Computed values

r2SCAN meta-GGA run on Cd2SnHg3Te6 (Cm), at 4 GPa finished: lattice constant a = 14.08 Å, lattice constant b = 4.238 Å, lattice constant c = 12.02 Å, density = 8.775 g/cm³, mean distance to the nearest neighbour = 2.964 Å, shortest distance from Sn to its first shell of neighbours = 2.979 Å
HSE06 hybrid DFT run on Ca2ScIn3O8 (Cm) finished: lattice constant a = 10.47 Å, lattice constant b = 3.174 Å, lattice constant c = 10.46 Å, density = 5.707 g/cm³, mean distance to the nearest neighbour = 2.148 Å, β of the conventional cell = 90.03 °
r2SCAN meta-GGA run on ZrPtSi (Pnma), +1.2% [100] uniaxial strain finished: lattice constant a = 6.711 Å, lattice constant b = 3.895 Å, lattice constant c = 7.546 Å, density = 10.59 g/cm³, mean distance to the nearest neighbour = 2.575 Å, shortest distance from Pt to its first shell of neighbours = 2.476 Å; vs expt.: ZrPtSi (Pnma): a = 6.597, b = 3.902, c = 7.539 Å (quoted from experiment, on the paper's own axes)
r2SCAN+D3(BJ) run on C4H3Cl2NS (P21/c), at 3 GPa finished: lattice constant a = 3.844 Å, lattice constant b = 16.05 Å, lattice constant c = 8.689 Å, density = 2.083 g/cm³, mean distance to the nearest neighbour = 1.327 Å, shortest distance from N to its first shell of neighbours = 1.296 Å; vs expt.: C4H3Cl2NS (P21/c): a = 4.243, b = 17.151, c = 9.164 Å (single crystal, 293 K, single-crystal X-ray diffraction, on the paper's own axes)